DFT results

PET-OMat-S (machine-learned potential) predicts that N4 Nb3 Ta1 in P-6m2, #187 has an average volume per atom of 10.9 A^3/atom.
PET-MAD-S 1.6 (machine-learned potential) predicts that Ga1 In1 N2 in P-4m2, #115 has an average volume per atom of 13.4 A^3/atom.
PBE predicts that B6 Mo1 Ti2 in R-3m, #166 has an average volume per atom of 8.6 A^3/atom.
PBEsol predicts that Br2 Li1 Na1 in P4/mmm, #123 has an average volume per atom of 23.2 A^3/atom.
r²SCAN predicts that zinc blende BeSe in F-43m, #216 (at 8 GPa) has an average volume per atom of 15.8 A^3/atom.
LDA predicts that Hg4 S1 Te3 in P-43m, #215 has an average volume per atom of 31.5 A^3/atom.
GFN1-xTB (tight binding) gives Si3 Sn1 in R3m, #160 an average volume per atom of 24.1 A^3/atom.
r²SCAN gives N3 Nb2 V1 in P-6m2, #187 an average volume per atom of 10.1 A^3/atom.
rigid-ion Morse (force field) gives rutile GeO2 (+3% biaxial strain in the (001) plane) an average volume per atom of 9.8 A^3/atom. As measured, unstrained GeO2 (P42/mnm) has a volume of 9.26 Å³/atom (diffraction).
PW91 predicts that Al2 Cu1 Ti1 in P4/mmm, #123 has an average volume per atom of 14.8 A^3/atom.
Tersoff (force field) gives diamond-cubic Ge in Fd-3m, #227 (at 1 GPa) an average volume per atom of 22.3 A^3/atom. In experiments on Ge (Fd-3m) at ambient pressure, the volume is 22.64 Å³/atom (298 K, diffraction).
PET-OMAD-S (machine-learned potential) gives AlYO3 in P3m1 an average volume per atom of 11.9 A^3/atom. Experimentally, AlYO3 (P63/mmc) has a volume of 12.34 Å³/atom (diffraction).
Tersoff (force field) gives wurtzite ZnO in P63mc (at 4 GPa) an average volume per atom of 11.5 A^3/atom. Experiment gives ZnO (P63mc) at ambient pressure a volume of 11.80 Å³/atom (diffraction).
PBEsol gives hcp Mg in P63/mmc an average volume per atom of 22.5 A^3/atom. As measured, it has a volume of 23.24 Å³/atom (diffraction).
PET-OMAD-S (machine-learned potential) predicts that rock salt CaTe in Fm-3m, #225 has an average volume per atom of 31.1 A^3/atom. Experiment gives CaTe (Fm-3m) a volume of 31.93 Å³/atom (diffraction).
PBEsol gives NbSiC2 in P3m1 an average volume per atom of 12.2 A^3/atom.
RPBE gives Hf2 N4 Ta1 Zr1 in I-4m2, #119 an average volume per atom of 11.7 A^3/atom.
PBE gives Ge1 N2 Zn1 in R-3m, #166 (-2.4% biaxial strain in the (0001) plane) an average volume per atom of 9.6 A^3/atom. Measurements on unstrained Ge1 N2 Zn1 (Pna21) find a volume of 11.40 Å³/atom (diffraction).
PBEsol predicts that zinc blende BP in F-43m, #216 (at 20 GPa) has an average volume per atom of 10.5 A^3/atom. Experiment gives BP (F-43m) at ambient pressure a volume of 11.77 Å³/atom (diffraction).
LDA predicts that tetragonal SrWO4 has an average volume per atom of 13.9 A^3/atom.
PBE+D3(BJ) predicts that K in Im-3m, #229 (-2.4% biaxial strain in the (110) plane) has an average volume per atom of 66.8 A^3/atom. As measured, unstrained K (Im-3m) has a volume of 71.77 Å³/atom (66 K, diffraction).
PBE predicts that Hf2 Pd1 in I4/mmm, #139 has an average volume per atom of 19.6 A^3/atom. Experiment gives it a volume of 19.48 Å³/atom (diffraction).
SevenNet-l3i5 (machine-learned potential) gives Na1 Se2 Ti1 in R-3m, #166 an average volume per atom of 21.6 A^3/atom.
r2SCAN+D4 predicts that zinc blende CdTe in F-43m, #216 (-1.5% biaxial strain in the (110) plane) has an average volume per atom of 34.3 A^3/atom. Measurements on unstrained CdTe (F-43m) find a volume of 34.01 Å³/atom (diffraction).
PET-OMat-S (machine-learned potential) gives zinc blende AlAs in F-43m, #216 (+0.5% uniaxial strain along [111]) an average volume per atom of 23.6 A^3/atom. Measurements on unstrained AlAs (F-43m) find a volume of 22.67 Å³/atom (diffraction).
r²SCAN gives AlB2-type TaB2 an average volume per atom of 9.1 A^3/atom. Measurements on it find a volume of 8.98 Å³/atom (diffraction).
GFN1-xTB (tight binding) gives W in Im-3m an average volume per atom of 17.1 A^3/atom. Experiment gives it a volume of 15.85 Å³/atom (298 K, diffraction).
PBE predicts that HfTi3N4 in Cmmm has an average volume per atom of 10.3 A^3/atom.
PET-OMAD-S (machine-learned potential) predicts that As2 Li2 Mg1 Zn1 in P-4m2, #115 has an average volume per atom of 18.2 A^3/atom.
r²SCAN gives SnZnO2 in I-42d an average volume per atom of 15.3 A^3/atom.
PBEsol predicts that rock salt LiH (at 10 GPa) has an average volume per atom of 6.5 A^3/atom. Measurements on LiH (Fm-3m) at ambient pressure find a volume of 8.16 Å³/atom (diffraction).
PBE gives As1 B3 N2 in I-4m2, #119 (+0.8% biaxial strain in the (001) plane) an average volume per atom of 8.4 A^3/atom.